Simulation summary

formula, space group, case, measured, method, remark, work function [eV]
WSiC2, P3m1, "(11-20) surface, 9.3 Å film", -, DFT (PBE), -, 4.57
NiCoSi₂, Pmc2₁, "(110) surface, thickness t = 8.2 Å", -, DFT (PBEsol), -, 4.54
TaMoCN, P3m1, "(11-20) surface, 7.3 Å film", -, revPBE, -, 3.70
Nb2C, Pnma, "(100) surface, 10.9 Å film", -, r2SCAN meta-GGA, -, 3.26
Mo (molybdenum), -, "(111) film, thickness ~8 Å, Nb replacing the outermost Mo atoms", -, vdW-DF2, -, 3.42
HfZrN2, C2/m, "(010) surface, 6.4 Å film", -, DFT (PBE), -, 3.13
diyttrium carbide electride, R-3m, "(11-20) surface, thickness t = 3.6 Å", "Y2C (R-3m): work function 2.9 eV (polycrystal, photoelectron spectroscopy)", r2SCAN meta-GGA, doubtful, 2.67
NiAs-type titanium(II) sulfide, -, "(10-10) surface, thickness t = 5.6 Å", -, r2SCAN meta-GGA, -, 3.97